PBEsol gives La3NaAu2O6 (No. 12) an average distance from the Na site to its 2 nearest neighbors of 2.145 Å. PBE gives ordered Mg0.5Zn0.5Al2O4 (No. 216) (+2.25% (001) biaxial strain, out-of-plane dimension fixed) an electron effective mass of 0.33 m_0. SCAN predicts that CaSnZr2Se6 (P4/mmm) has a calculated min. direct gap of 0.536 eV. r2SCAN predicts that zinc blende GaSb (No. 216) (remark: doubtful: it includes the strain energy of another functional's geometry) has a formation energy from the elements of -0.25 eV per atom. In the lab, GaSb (F-43m) shows a formation enthalpy of -41.9 kJ/mol. MACE-MPA-0 (machine-learned potential) predicts that Sc3YN (Pm-3m) (remark: without LO-TO splitting) has a maximum zone-center phonon frequency (no LO-TO splitting) of 229 cm-1. WC gives CaPbF4 (R-3m) a formation energy from the elements of -3.37 eV per atom. PBEsol gives InWO3 (No. 221) (uniaxial strain ε = +1.5% along [001]) a mass density of 9.188 g/cm³, an average nearest-neighbor distance of 2.145 Å, a minimum first-shell coordination distance d_min of In of 2.791 Å, a distance from In to its farthest first-shell neighbor of 2.817 Å and an average transverse strain of -0.345 %. r2SCAN predicts that HfTi2O6 (No. 164) (remark: doubtful: it includes the strain energy of another functional's geometry) has a formation energy from the elements of -3.31 eV per atom. LDA predicts that ordered CsAlBr1.5Cl1.5 (No. 42) (lattice fixed to that of Cs2Tl2Br3Cl3) (remark: doubtful: a control may not isolate what it is meant to, or may not be quite as described) has a calculated band gap of 1.89 eV. PBE predicts that Ba3Mn4Bi6Sb2 (Pbam) has an a-axis lattice constant of 10.38 Å, a cell parameter along the b axis of 22.42 Å and a c of 4.122 Å. BLYP predicts that MgAl2CGe (No. 156) (at p = 4.5 GPa) has a calculated band gap of 0.00 eV. LDA gives ordered W0.75Mo0.25SeTe (No. 6) (uniaxial [100] strain of +2.4%, laterally clamped) a directionally averaged hole effective mass (harmonic mean) of 1.128 m_0.